Relaxed structures from a DFT study of W on Sb's site in Sb2S3 (Pnma)

They can include metastable forms and reference structures, such as a clean host or a free molecule. Learned potentials proposed many of the starting structures, and made any amorphous part.

A periodic cell (S36Sb23W, charge +3), relaxed in r2SCAN+rVV10 with forces of up to 0.18 eV/Å left:
60
Lattice="0 0 -11.2231 0 -11.4668 0 -11.522 0 0" pbc="T T T"
Sb -7.676 -10.25 -11.219
Sb -3.839 -10.26 -11.211
Sb -5.75 -6.935 -10.574
Sb -9.516 -6.766 -10.358
Sb -1.973 -6.781 -10.322
S -9.626 -1.401 -10.175
S -5.793 -1.421 -10.211
S -1.95 -1.42 -10.177
S -9.866 -9.255 -9.793
S -1.645 -9.262 -9.769
S -5.777 -9.235 -9.536
Sb -7.705 -2.512 -8.928
Sb -3.855 -2.523 -8.927
Sb -0.015 -2.526 -8.94
S -7.742 -6.365 -8.66
S -3.78 -6.387 -8.644
S 0 -6.26 -8.61
S -3.862 -0.546 -7.353
S -7.683 -0.54 -7.349
S -0.01 -0.549 -7.349
Sb -11.507 -8.384 -7.211
Sb -3.853 -8.469 -7.115
Sb -7.669 -8.445 -7.128
S -9.589 -3.478 -6.605
S -5.764 -3.476 -6.584
S -1.941 -3.482 -6.607
S -5.756 -7.267 -6.019
S -9.591 -7.282 -5.87
S -1.907 -7.313 -5.871
Sb -9.614 -1.226 -5.628
Sb -5.771 -1.224 -5.601
Sb -1.929 -1.227 -5.634
Sb -7.678 -4.556 -4.857
Sb -3.832 -4.56 -4.855
Sb -11.516 -4.553 -4.832
S -0.01 -10.073 -4.618
S -7.691 -10.016 -4.497
S -3.851 -10.028 -4.523
S -7.663 -2.33 -3.817
S -3.868 -2.329 -3.821
S -0.007 -2.302 -3.849
Sb -9.631 -8.802 -3.539
Sb -1.911 -8.817 -3.544
Sb -5.76 -8.864 -3.167
S -5.756 -5.303 -3.103
S -9.601 -5.207 -3.097
S -1.908 -5.216 -3.093
S -5.753 -10.93 -1.725
S -9.882 -10.718 -1.588
S -1.663 -10.721 -1.567
Sb -5.751 -3.32 -1.585
Sb -9.588 -3.206 -1.552
Sb -1.911 -3.211 -1.547
S -0.008 -7.758 -1.32
S -7.655 -7.959 -0.979
S -3.87 -7.981 -0.98
W 0.001 -9.666 -0.329
S -7.708 -4.366 -0.259
S -3.782 -4.364 -0.257
S -11.502 -4.282 -0.262

A periodic cell (S36Sb23W, charge +1, atomic moments summing to 1.6 μB), relaxed in r2SCAN+rVV10 with forces of up to 0.12 eV/Å left:
60
Lattice="0 0 -11.2231 0 -11.4668 0 -11.522 0 0" pbc="T T T"
Sb -3.632 -10.335 -11.208
Sb -1.669 -6.974 -10.567
Sb -9.42 -6.89 -10.559
S -10.413 -0.861 -10.571
Sb -5.534 -6.982 -10.498
S -2.201 -1.472 -10.115
S -5.859 -1.552 -10.019
S -1.529 -9.378 -9.746
S -9.611 -9.223 -9.702
S -5.619 -9.24 -9.491
Sb -0.147 -2.301 -8.977
Sb -3.962 -2.7 -8.855
S -3.59 -6.426 -8.757
S -11.393 -6.273 -8.772
S -7.579 -6.316 -8.779
Sb -7.675 -2.564 -8.593
S -3.957 -0.624 -7.321
S -7.907 -0.461 -7.334
S -0.149 -0.47 -7.272
Sb -3.697 -8.384 -7.177
Sb -11.378 -8.273 -7.216
Sb -7.561 -8.307 -7.221
S -6.072 -3.391 -6.767
S -1.992 -3.49 -6.555
S -9.736 -3.475 -6.489
S -5.608 -7.254 -6
S -9.464 -7.161 -5.966
S -1.792 -7.245 -5.89
Sb -5.909 -1.155 -5.593
Sb -2.099 -1.208 -5.59
Sb -9.786 -1.19 -5.505
Sb -0.137 -4.548 -4.878
Sb -7.88 -4.59 -4.747
Sb -3.918 -4.64 -4.682
S -11.37 -10.006 -4.578
S -7.582 -10.018 -4.563
S -3.671 -10.104 -4.496
S -4.067 -2.307 -3.922
S -7.776 -2.308 -3.795
S -0.132 -2.327 -3.777
Sb -5.634 -8.994 -3.251
Sb -9.474 -8.854 -3.31
Sb -1.748 -8.946 -3.311
S -9.71 -5.203 -3.04
S -5.856 -5.242 -2.993
S -2.074 -5.197 -3.036
S -5.646 -11.016 -1.774
S -9.54 -10.848 -1.77
S -1.562 -10.897 -1.603
Sb -9.711 -3.117 -1.622
Sb -5.879 -3.218 -1.473
Sb -2.049 -3.144 -1.469
S -11.338 -8.01 -1.086
S -3.711 -8.087 -1.024
S -7.5 -8.046 -1.026
S -7.833 -4.221 -0.251
S -0.116 -4.222 -0.307
S -3.914 -4.329 -0.216
Sb -7.561 -10.328 -0.059
W -11.289 -10.209 -0.118

A periodic cell (S36Sb23W, charge -1, atomic moments summing to 1.7 μB), relaxed in r2SCAN+rVV10 with forces of up to 0.13 eV/Å left:
60
Lattice="0 0 -11.2231 0 -11.4668 0 -11.522 0 0" pbc="T T T"
S -10.644 -0.845 -10.824
Sb -9.455 -6.878 -10.575
Sb -1.708 -6.934 -10.623
Sb -5.561 -6.991 -10.543
S -2.368 -1.455 -10.196
S -6.111 -1.491 -10.08
S -1.549 -9.349 -9.783
S -9.645 -9.23 -9.743
S -5.659 -9.233 -9.501
Sb -4.131 -2.622 -9.005
Sb -11.195 -2.369 -8.98
S -3.61 -6.422 -8.789
S -11.408 -6.283 -8.8
S -7.624 -6.34 -8.798
Sb -8.012 -2.696 -8.712
Sb -7.577 -8.334 -7.252
S -7.853 -0.63 -7.291
S -3.98 -0.64 -7.308
S -11.493 -0.525 -7.278
Sb -3.705 -8.368 -7.203
Sb -11.394 -8.276 -7.223
S -1.987 -3.539 -6.509
S -5.855 -3.55 -6.421
S -9.662 -3.502 -6.376
S -9.48 -7.154 -6.007
S -5.628 -7.241 -6.041
S -1.803 -7.199 -5.942
Sb -2.042 -1.267 -5.609
Sb -5.848 -1.249 -5.566
Sb -9.701 -1.188 -5.482
Sb -7.769 -4.595 -4.733
Sb -3.909 -4.585 -4.71
Sb -0.185 -4.584 -4.708
S -7.606 -9.986 -4.588
S -11.411 -9.945 -4.578
S -3.686 -10.066 -4.517
S -3.917 -2.281 -3.783
S -7.729 -2.36 -3.674
S -0.109 -2.309 -3.733
Sb -9.49 -8.795 -3.354
Sb -5.644 -8.978 -3.274
Sb -1.794 -8.875 -3.296
S -9.703 -5.24 -2.986
S -5.801 -5.239 -2.949
S -2.01 -5.168 -2.932
S -5.666 -11.006 -1.81
S -9.557 -10.773 -1.812
S -1.609 -10.857 -1.659
Sb -9.692 -3.17 -1.617
Sb -5.868 -3.191 -1.473
Sb -2.008 -3.068 -1.323
S -11.388 -7.95 -1.152
S -7.503 -8.03 -1.05
S -3.739 -8.053 -1.047
S -7.799 -4.255 -0.229
S -3.915 -4.325 -0.195
S -0.026 -4.219 -0.181
Sb -7.557 -10.332 -0.097
W -11.302 -10.141 -0.137
Sb -3.585 -10.376 -0.002

A periodic cell (S36Sb23W, charge -3), relaxed in r2SCAN+rVV10 with forces of up to 0.13 eV/Å left:
60
Lattice="0 0 -11.2231 0 -11.4668 0 -11.522 0 0" pbc="T T T"
Sb -5.783 -6.889 -10.274
Sb -9.615 -6.329 -10.342
Sb -1.75 -6.317 -10.319
S -9.669 -1.481 -10.267
S -5.839 -1.499 -10.21
S -2.006 -1.492 -10.207
S -9.806 -9.21 -9.892
S -1.67 -9.257 -9.849
S -5.671 -9.263 -9.636
Sb -0.076 -2.718 -9.058
Sb -7.785 -2.684 -9.027
Sb -3.903 -2.63 -8.947
S -7.664 -6.374 -8.679
S -3.835 -6.269 -8.629
S -11.456 -6.234 -8.619
S -7.756 -0.627 -7.486
S -0.044 -0.64 -7.483
S -3.886 -0.578 -7.449
Sb -10.95 -8.951 -6.988
Sb -3.84 -8.238 -6.88
Sb -8.03 -8.801 -6.783
S -5.82 -3.481 -6.676
S -1.943 -3.496 -6.673
S -9.66 -3.517 -6.624
S -9.597 -7.133 -5.855
S -5.666 -7.129 -5.764
Sb -9.656 -1.189 -5.767
S -2.001 -7.141 -5.714
Sb -5.787 -1.231 -5.669
Sb -2.004 -1.226 -5.684
Sb -3.917 -4.699 -4.888
Sb -7.754 -4.567 -4.867
Sb -0.076 -4.548 -4.813
S -11.455 -10.067 -4.657
S -7.84 -10.073 -4.53
S -3.729 -10.05 -4.483
S -3.907 -2.274 -3.999
S -7.696 -2.277 -3.946
S -0.068 -2.265 -3.9
Sb -1.896 -8.759 -3.457
Sb -9.622 -8.914 -3.176
Sb -5.653 -8.812 -3.075
S -5.781 -5.161 -3.082
S -9.626 -5.109 -3.084
S -1.995 -5.107 -3.061
S -5.777 -10.99 -1.847
S -1.541 -10.813 -1.688
S -9.802 -10.852 -1.634
Sb -5.74 -3.093 -1.589
Sb -9.566 -3.023 -1.57
Sb -2.021 -3.04 -1.559
S -3.805 -8.056 -1.312
S -7.613 -8.04 -1.185
S -0.011 -7.71 -0.949
S -7.692 -4.233 -0.367
S -3.851 -4.261 -0.308
S -0.006 -4.155 -0.331
Sb -7.59 -10.248 -0.084
Sb -3.562 -10.23 -0.134
W -11.483 -9.774 -0.086

A periodic cell (S36Sb23W, charge -3, atomic moments summing to 1.7 μB), relaxed in r2SCAN+rVV10 with forces of up to 0.14 eV/Å left:
60
Lattice="0 0 -11.2231 0 -11.4668 0 -11.522 0 0" pbc="T T T"
Sb -9.579 -6.663 -10.362
Sb -5.765 -6.915 -10.272
Sb -1.749 -6.283 -10.34
S -9.688 -1.492 -10.214
S -5.825 -1.491 -10.188
S -2.007 -1.453 -10.217
S -1.658 -9.266 -9.866
S -9.76 -9.173 -9.856
S -5.687 -9.24 -9.549
Sb -0.128 -2.75 -9.066
Sb -7.759 -2.635 -8.982
Sb -3.884 -2.645 -8.992
S -7.697 -6.396 -8.673
S -11.413 -6.164 -8.688
S -3.806 -6.25 -8.627
S -0.073 -0.654 -7.457
S -7.735 -0.598 -7.458
S -3.866 -0.611 -7.423
Sb -10.937 -9.007 -6.918
Sb -3.82 -8.227 -6.898
Sb -8.009 -8.78 -6.749
S -9.66 -3.5 -6.652
S -5.8 -3.489 -6.654
S -1.945 -3.517 -6.6
S -9.604 -7.131 -5.849
S -5.673 -7.143 -5.791
Sb -9.657 -1.182 -5.761
S -2.007 -7.114 -5.697
Sb -1.998 -1.222 -5.666
Sb -5.775 -1.24 -5.64
Sb -3.907 -4.715 -4.87
Sb -7.749 -4.584 -4.879
Sb -0.067 -4.553 -4.814
S -11.489 -10.064 -4.614
S -7.823 -10.085 -4.542
S -3.759 -10.051 -4.504
S -7.702 -2.292 -3.954
S -3.917 -2.303 -3.934
S -0.035 -2.276 -3.877
Sb -1.942 -8.75 -3.442
Sb -9.608 -8.929 -3.143
S -5.811 -5.185 -3.074
S -9.603 -5.115 -3.072
S -1.973 -5.12 -3.055
Sb -5.654 -8.878 -3.049
S -5.82 -11.028 -1.859
S -1.632 -10.827 -1.711
S -9.737 -10.896 -1.647
Sb -5.8 -3.112 -1.611
Sb -9.545 -3.029 -1.593
Sb -1.988 -3.033 -1.591
S -3.851 -8.072 -1.26
S -7.614 -8.066 -1.136
S -0.024 -7.742 -1.065
S -7.696 -4.246 -0.346
S -3.837 -4.229 -0.322
S -0.04 -4.139 -0.35
W -11.493 -9.829 -0.184
Sb -3.548 -10.242 -0.06
Sb -7.601 -10.285 -0.03

A periodic cell (S36Sb23W, charge -2, atomic moments summing to 2.4 μB), relaxed in r2SCAN+rVV10 with forces of up to 0.24 eV/Å left:
60
Lattice="0 0 -11.2231 0 -11.4668 0 -11.522 0 0" pbc="T T T"
S -10.544 -0.881 -10.824
Sb -9.492 -6.87 -10.596
Sb -1.734 -6.908 -10.65
Sb -5.588 -6.991 -10.528
S -2.356 -1.453 -10.21
S -6.097 -1.505 -10.073
S -1.582 -9.326 -9.796
S -9.648 -9.225 -9.75
S -5.68 -9.228 -9.494
Sb -4.119 -2.631 -9.011
Sb -11.108 -2.416 -9.024
S -3.641 -6.408 -8.793
S -11.424 -6.272 -8.816
S -7.637 -6.343 -8.791
Sb -7.999 -2.781 -8.693
Sb -11.406 -8.273 -7.257
Sb -7.582 -8.335 -7.26
S -7.836 -0.677 -7.302
S -11.454 -0.56 -7.294
S -3.961 -0.637 -7.314
Sb -3.711 -8.356 -7.206
S -1.977 -3.558 -6.49
S -5.827 -3.558 -6.395
S -9.63 -3.522 -6.348
S -9.495 -7.158 -6.021
S -5.636 -7.239 -6.035
S -1.809 -7.182 -5.978
Sb -5.825 -1.258 -5.561
Sb -2.017 -1.278 -5.628
Sb -9.683 -1.19 -5.498
Sb -7.762 -4.601 -4.697
Sb -3.897 -4.583 -4.688
Sb -0.172 -4.6 -4.67
S -7.628 -9.988 -4.598
S -11.433 -9.934 -4.583
S -3.701 -10.064 -4.525
S -3.892 -2.271 -3.774
S -7.708 -2.353 -3.662
S -0.098 -2.31 -3.729
Sb -9.507 -8.792 -3.361
Sb -5.662 -8.995 -3.273
Sb -1.815 -8.879 -3.277
S -9.69 -5.225 -2.968
S -5.782 -5.23 -2.917
S -1.999 -5.157 -2.913
S -5.688 -11.017 -1.824
S -9.582 -10.762 -1.818
S -1.624 -10.88 -1.673
Sb -9.711 -3.114 -1.592
Sb -5.864 -3.167 -1.456
Sb -1.999 -3.024 -1.286
S -3.758 -8.051 -1.053
S -7.522 -8.03 -1.063
S -11.411 -7.904 -1.148
S -3.9 -4.315 -0.185
S -7.801 -4.229 -0.227
S -0.015 -4.241 -0.198
Sb -7.613 -10.33 -0.102
W -11.342 -10.105 -0.142
Sb -3.591 -10.382 -0.023

A periodic cell (S36Sb23W, atomic moments summing to 2.4 μB), relaxed in r2SCAN+rVV10 with forces of up to 0.18 eV/Å left:
60
Lattice="0 0 -11.2231 0 -11.4668 0 -11.522 0 0" pbc="T T T"
Sb -3.574 -10.348 -11.216
Sb -1.695 -6.961 -10.595
Sb -9.441 -6.894 -10.575
Sb -5.552 -6.991 -10.475
S -10.307 -0.977 -10.494
S -2.183 -1.487 -10.136
S -5.849 -1.532 -10.032
S -1.527 -9.345 -9.724
S -9.565 -9.221 -9.679
S -5.621 -9.227 -9.45
Sb -0.13 -2.374 -9.018
Sb -3.962 -2.694 -8.85
S -3.609 -6.401 -8.758
S -11.394 -6.281 -8.8
S -7.572 -6.286 -8.768
Sb -7.696 -2.51 -8.627
S -3.953 -0.613 -7.342
S -0.161 -0.506 -7.299
S -7.91 -0.416 -7.347
Sb -3.685 -8.353 -7.176
Sb -7.546 -8.284 -7.238
Sb -11.369 -8.248 -7.207
S -6.089 -3.376 -6.791
S -9.74 -3.471 -6.482
S -2.016 -3.498 -6.535
S -5.601 -7.258 -5.981
S -9.46 -7.15 -5.958
S -1.78 -7.203 -5.928
Sb -2.111 -1.2 -5.602
Sb -5.935 -1.145 -5.613
Sb -9.817 -1.168 -5.532
Sb -0.149 -4.562 -4.862
Sb -7.9 -4.585 -4.754
Sb -3.931 -4.647 -4.701
S -7.573 -10.018 -4.571
S -3.685 -10.109 -4.503
S -11.387 -10 -4.548
S -4.081 -2.308 -3.939
S -7.774 -2.299 -3.806
S -0.138 -2.317 -3.797
Sb -5.633 -9.022 -3.256
Sb -9.472 -8.888 -3.292
Sb -1.771 -8.991 -3.228
S -9.713 -5.191 -3.041
S -5.859 -5.246 -2.995
S -2.092 -5.199 -3.047
S -5.625 -11.031 -1.776
S -9.52 -10.859 -1.734
S -1.561 -10.942 -1.589
Sb -9.727 -3.084 -1.594
Sb -5.885 -3.213 -1.505
Sb -2.062 -3.138 -1.474
S -11.356 -8.011 -1.083
S -7.497 -8.061 -1.026
S -3.71 -8.096 -1.018
S -0.126 -4.251 -0.338
S -7.832 -4.195 -0.257
S -3.921 -4.321 -0.23
Sb -7.542 -10.339 -0.057
W -11.249 -10.209 -0.035

A periodic cell (S36Sb23W, charge +2, atomic moments summing to 0.8 μB), relaxed in r2SCAN+rVV10 with forces of up to 0.15 eV/Å left:
60
Lattice="0 0 -11.2231 0 -11.4668 0 -11.522 0 0" pbc="T T T"
S -10.447 -0.821 -10.583
Sb -5.52 -6.973 -10.513
Sb -1.655 -6.962 -10.536
Sb -9.397 -6.885 -10.511
S -2.224 -1.464 -10.125
S -5.873 -1.542 -10.039
S -1.492 -9.402 -9.766
S -9.618 -9.26 -9.736
S -5.602 -9.286 -9.551
Sb -0.169 -2.267 -8.975
Sb -3.977 -2.686 -8.858
S -7.557 -6.361 -8.763
S -3.595 -6.466 -8.748
S -11.378 -6.289 -8.74
Sb -7.691 -2.544 -8.603
S -3.969 -0.616 -7.321
S -7.912 -0.449 -7.33
S -0.159 -0.447 -7.267
Sb -11.372 -8.306 -7.196
Sb -7.563 -8.349 -7.17
Sb -3.696 -8.422 -7.145
S -6.088 -3.383 -6.781
S -1.995 -3.478 -6.581
S -9.743 -3.472 -6.497
S -5.604 -7.266 -5.993
S -9.461 -7.178 -5.964
S -1.787 -7.267 -5.874
Sb -5.915 -1.157 -5.598
Sb -2.107 -1.212 -5.591
Sb -9.793 -1.195 -5.505
Sb -0.148 -4.536 -4.887
Sb -7.883 -4.579 -4.764
Sb -3.934 -4.639 -4.684
S -11.351 -10.005 -4.569
S -3.667 -10.082 -4.485
S -7.566 -10.012 -4.527
S -4.073 -2.31 -3.921
S -7.785 -2.31 -3.794
S -0.139 -2.326 -3.776
Sb -1.729 -8.923 -3.343
Sb -9.462 -8.81 -3.317
Sb -5.621 -8.949 -3.248
S -9.719 -5.214 -3.057
S -5.859 -5.258 -3.004
S -2.083 -5.202 -3.047
S -5.615 -10.99 -1.75
S -9.581 -10.806 -1.76
S -1.515 -10.909 -1.604
Sb -9.719 -3.151 -1.62
Sb -5.884 -3.244 -1.472
Sb -2.053 -3.163 -1.466
S -11.325 -8.005 -1.095
S -7.51 -8.043 -1.022
S -3.687 -8.05 -1.039
S -0.126 -4.238 -0.295
W -11.297 -10.18 -0.159
S -7.84 -4.253 -0.246
S -3.921 -4.347 -0.207
Sb -7.519 -10.32 -0.036
Sb -3.651 -10.292 -0.003

A periodic cell (S36Sb23W, charge +3), relaxed in r2SCAN+rVV10 with forces of up to 0.20 eV/Å left:
60
Lattice="0 0 -11.2231 0 -11.4668 0 -11.522 0 0" pbc="T T T"
Sb -3.894 -10.38 -11.22
Sb -11.516 -10.284 -11.197
Sb -9.443 -6.837 -10.572
Sb -2.103 -6.81 -10.552
Sb -5.766 -6.808 -10.335
S -9.619 -1.397 -10.208
S -5.791 -1.449 -10.213
S -1.96 -1.41 -10.206
S -5.76 -9.106 -9.308
S -9.88 -8.93 -9.157
S -1.629 -8.922 -9.138
Sb -7.712 -2.493 -8.901
Sb -3.854 -2.501 -8.896
Sb -0.024 -2.416 -8.912
S -11.481 -5.836 -8.651
S -7.698 -6.235 -8.622
S -3.835 -6.225 -8.618
W -11.514 -7.762 -7.69
Sb -7.694 -8.425 -7.36
S -7.699 -0.493 -7.369
S -3.862 -0.497 -7.376
S -0.016 -0.432 -7.358
Sb -3.82 -8.412 -7.344
S -9.607 -3.416 -6.656
S -5.771 -3.434 -6.667
S -1.929 -3.42 -6.674
S -9.871 -7.622 -6.115
S -1.65 -7.52 -6.15
S -5.746 -7.356 -5.963
Sb -1.938 -1.18 -5.652
Sb -9.624 -1.168 -5.642
Sb -5.781 -1.198 -5.611
Sb -7.695 -4.572 -4.954
Sb -11.519 -4.588 -4.877
Sb -3.837 -4.57 -4.942
S -7.687 -10.037 -4.497
S -3.842 -10.032 -4.523
S -0.001 -10.19 -4.31
S -7.669 -2.349 -3.892
S -3.876 -2.348 -3.888
S -0.013 -2.34 -3.882
Sb -5.763 -8.723 -3.586
Sb -9.636 -8.965 -3.211
Sb -1.886 -8.971 -3.232
S -9.598 -5.266 -3.18
S -5.766 -5.294 -3.201
S -1.923 -5.266 -3.18
S -9.553 -10.963 -1.662
S -1.976 -10.942 -1.657
S -5.742 -10.842 -1.677
Sb -5.755 -3.359 -1.623
Sb -9.605 -3.254 -1.64
Sb -1.907 -3.257 -1.644
S -11.52 -8.012 -0.954
S -7.695 -8.005 -0.821
S -3.824 -7.99 -0.791
S -11.512 -4.306 -0.373
S -7.718 -4.393 -0.307
S -3.777 -4.411 -0.313
Sb -7.605 -10.396 -0.018

A periodic cell (S36Sb23W, charge +1, atomic moments summing to 1.6 μB), relaxed in r2SCAN+rVV10 with forces of up to 0.22 eV/Å left:
60
Lattice="0 0 -11.2231 0 -11.4668 0 -11.522 0 0" pbc="T T T"
Sb -11.488 -10.254 -11.179
Sb -7.579 -10.322 -11.22
Sb -3.905 -10.327 -11.22
Sb -9.487 -6.787 -10.534
Sb -5.753 -6.859 -10.365
Sb -2.006 -6.844 -10.449
S -5.794 -1.463 -10.2
S -9.629 -1.438 -10.209
S -1.962 -1.443 -10.202
S -5.75 -9.145 -9.419
S -9.839 -8.911 -9.212
S -1.665 -8.986 -9.14
Sb -7.724 -2.535 -8.92
Sb -3.856 -2.547 -8.923
Sb -0.027 -2.502 -8.923
S -11.46 -5.963 -8.739
S -7.684 -6.242 -8.633
S -3.839 -6.247 -8.627
W -0.002 -7.896 -7.615
S -7.709 -0.527 -7.398
S -3.864 -0.534 -7.401
S -0.021 -0.482 -7.395
Sb -7.714 -8.398 -7.277
Sb -3.765 -8.371 -7.2
S -5.779 -3.457 -6.654
S -9.618 -3.441 -6.668
S -1.928 -3.444 -6.676
S -9.828 -7.62 -6.046
S -1.731 -7.419 -6.048
S -5.76 -7.271 -5.891
Sb -9.647 -1.189 -5.66
Sb -1.946 -1.192 -5.67
Sb -5.792 -1.196 -5.649
Sb -7.691 -4.579 -4.923
Sb -3.845 -4.576 -4.925
Sb -0.014 -4.609 -4.889
S -7.67 -10.034 -4.513
S -3.874 -10.038 -4.529
S -0.008 -10.2 -4.352
S -7.691 -2.329 -3.91
S -3.861 -2.322 -3.919
S -0.015 -2.341 -3.916
Sb -5.774 -8.729 -3.562
Sb -1.884 -8.965 -3.256
Sb -9.66 -8.967 -3.226
S -9.609 -5.253 -3.161
S -5.763 -5.216 -3.166
S -1.926 -5.237 -3.159
S -9.541 -10.952 -1.673
S -5.735 -10.855 -1.678
S -1.965 -10.929 -1.675
Sb -9.6 -3.225 -1.636
Sb -5.747 -3.236 -1.602
Sb -1.914 -3.214 -1.628
S -11.514 -8.014 -0.99
S -7.716 -8.001 -0.863
S -3.771 -7.979 -0.82
S -11.518 -4.283 -0.375
S -7.683 -4.337 -0.349
S -3.805 -4.35 -0.335

A periodic cell (S36Sb23W, charge -1, atomic moments summing to 1.6 μB), relaxed in r2SCAN+rVV10 with forces of up to 0.16 eV/Å left:
60
Lattice="0 0 -11.2231 0 -11.4668 0 -11.522 0 0" pbc="T T T"
Sb -5.802 -6.948 -10.392
Sb -1.807 -6.902 -10.27
S -1.95 -1.605 -10.192
S -9.638 -1.542 -10.203
S -5.803 -1.538 -10.161
Sb -9.591 -6.939 -10.125
S -5.842 -9.27 -9.444
Sb -3.867 -2.653 -8.895
Sb -0.008 -2.695 -8.936
Sb -7.729 -2.64 -8.928
S -9.798 -9.072 -8.818
S -1.655 -9.012 -8.849
S -3.947 -6.258 -8.621
S -7.566 -6.274 -8.54
S -11.515 -6.147 -8.405
S -0.018 -0.64 -7.504
S -7.7 -0.573 -7.437
S -3.837 -0.59 -7.445
Sb -3.777 -8.345 -7.298
W -11.449 -8.25 -7.192
Sb -7.693 -8.411 -6.999
S -1.921 -3.473 -6.639
S -9.611 -3.44 -6.619
S -5.766 -3.444 -6.628
S -1.926 -7.207 -5.987
S -9.593 -7.191 -5.927
S -5.675 -7.115 -5.801
Sb -1.894 -1.181 -5.721
Sb -9.579 -1.115 -5.697
Sb -5.752 -1.185 -5.641
S -11.483 -9.772 -5.36
Sb -11.498 -4.552 -4.863
Sb -3.848 -4.556 -4.851
Sb -7.707 -4.541 -4.892
S -3.87 -10.119 -4.655
S -7.785 -10.003 -4.628
S -7.694 -2.252 -3.923
S -3.851 -2.272 -3.898
S -0.014 -2.302 -3.876
Sb -9.718 -8.918 -3.695
Sb -2.362 -8.374 -3.701
Sb -5.282 -8.331 -3.618
S -9.583 -5.199 -3.132
S -5.781 -5.16 -3.111
S -1.919 -5.197 -3.123
S -9.83 -10.958 -2.032
S -1.939 -10.924 -1.824
S -5.6 -10.855 -1.653
Sb -9.59 -3.193 -1.575
Sb -5.753 -3.19 -1.523
Sb -1.902 -3.192 -1.541
S -7.851 -8.005 -0.805
S -11.505 -7.984 -0.708
S -3.631 -8.027 -0.638
S -11.494 -4.366 -0.369
Sb -0.003 -10.426 -0.308
S -3.833 -4.355 -0.33
S -7.676 -4.342 -0.315
Sb -3.711 -10.42 -0.065
Sb -7.437 -10.283 -0.039

A periodic cell (S36Sb23W, charge -1, atomic moments summing to 2.9 μB), relaxed in r2SCAN+rVV10 with forces of up to 0.13 eV/Å left:
60
Lattice="0 0 -11.2231 0 -11.4668 0 -11.522 0 0" pbc="T T T"
Sb -5.779 -6.963 -10.473
Sb -1.829 -6.877 -10.281
Sb -9.63 -6.878 -10.211
S -1.939 -1.556 -10.173
S -9.636 -1.512 -10.184
S -5.801 -1.499 -10.158
S -5.831 -9.266 -9.496
S -9.792 -9.006 -8.866
S -1.673 -8.983 -8.871
Sb -0.007 -2.66 -8.909
Sb -7.719 -2.592 -8.907
Sb -3.864 -2.61 -8.898
S -7.569 -6.26 -8.59
S -3.951 -6.255 -8.631
S -11.488 -6.139 -8.512
S -3.844 -0.574 -7.419
S -0.011 -0.61 -7.449
S -7.702 -0.548 -7.402
Sb -3.774 -8.327 -7.291
Sb -7.728 -8.339 -7.155
W -11.476 -8.177 -7.174
S -5.769 -3.456 -6.615
S -1.925 -3.476 -6.633
S -9.606 -3.446 -6.609
S -9.583 -7.209 -5.903
S -1.92 -7.237 -5.948
S -5.707 -7.147 -5.778
Sb -1.902 -1.194 -5.693
Sb -9.62 -1.132 -5.667
Sb -5.77 -1.204 -5.627
S -11.472 -9.825 -5.186
Sb -11.5 -4.562 -4.862
Sb -7.691 -4.56 -4.861
Sb -3.848 -4.595 -4.823
S -3.885 -10.133 -4.622
S -7.664 -10.002 -4.498
S -7.687 -2.273 -3.887
S -3.849 -2.301 -3.875
S -0.012 -2.299 -3.887
Sb -5.553 -8.551 -3.653
Sb -2.154 -8.614 -3.694
Sb -9.677 -8.874 -3.623
S -9.594 -5.2 -3.113
S -5.772 -5.181 -3.082
S -1.914 -5.212 -3.106
S -9.781 -10.949 -2.002
S -1.92 -10.908 -1.868
S -5.623 -10.886 -1.708
Sb -9.586 -3.199 -1.549
Sb -5.747 -3.176 -1.545
Sb -1.907 -3.203 -1.544
S -7.793 -8.021 -0.884
S -0.001 -7.972 -0.772
S -3.662 -8.018 -0.739
Sb -11.514 -10.392 -0.311
S -11.498 -4.354 -0.342
S -7.668 -4.324 -0.307
S -3.829 -4.331 -0.317
Sb -3.747 -10.385 -0.106
Sb -7.465 -10.291 -0.08

A periodic cell (S36Sb23W, charge -3, atomic moments summing to 1.7 μB), relaxed in r2SCAN+rVV10 with forces of up to 0.19 eV/Å left:
60
Lattice="0 0 -11.2231 0 -11.4668 0 -11.522 0 0" pbc="T T T"
Sb -7.691 -10.363 -11.217
Sb -2.044 -6.786 -10.461
Sb -5.852 -6.978 -10.287
Sb -9.717 -6.877 -10.181
S -9.6 -1.589 -10.21
S -1.908 -1.56 -10.226
S -5.76 -1.529 -10.155
S -5.636 -9.297 -9.391
S -1.75 -9.067 -9.439
Sb -11.511 -2.766 -8.994
S -10.041 -9.033 -8.947
Sb -7.67 -2.643 -8.897
Sb -3.812 -2.617 -8.893
S -0.197 -6.183 -8.651
S -3.753 -6.242 -8.621
S -7.668 -6.328 -8.487
S -11.5 -0.72 -7.576
S -7.668 -0.577 -7.452
S -3.787 -0.517 -7.468
W -0.424 -8.265 -7.394
Sb -3.273 -8.213 -6.979
Sb -7.95 -8.395 -6.938
S -9.585 -3.465 -6.697
S -1.903 -3.518 -6.689
S -5.698 -3.419 -6.659
S -10.01 -7.403 -5.962
Sb -1.818 -1.093 -5.812
S -0.562 -10.091 -5.697
S -1.646 -6.962 -5.702
Sb -9.538 -1.192 -5.705
S -6.213 -7.141 -5.647
Sb -5.685 -1.098 -5.621
Sb -7.566 -4.605 -4.893
Sb -11.453 -4.542 -4.88
Sb -3.748 -4.514 -4.939
S -7.867 -10.097 -4.563
S -4.094 -10.06 -4.593
S -7.671 -2.24 -3.954
S -11.451 -2.264 -3.877
S -3.847 -2.271 -3.908
Sb -5.934 -8.794 -3.669
Sb -1.269 -8.967 -3.56
Sb -9.795 -8.723 -3.137
S -9.533 -5.235 -3.146
S -5.744 -5.167 -3.133
S -1.889 -5.136 -3.143
S -1.659 -10.903 -1.921
S -9.59 -10.855 -1.772
S -5.872 -10.919 -1.604
Sb -9.522 -3.213 -1.624
Sb -5.736 -3.174 -1.587
Sb -1.867 -3.109 -1.638
S -11.376 -7.975 -0.863
S -3.868 -7.978 -0.918
S -7.754 -8.011 -0.635
S -11.474 -4.319 -0.449
S -3.796 -4.28 -0.392
S -7.619 -4.366 -0.339
Sb -0.052 -10.307 -0.012
Sb -3.981 -10.221 -0.002
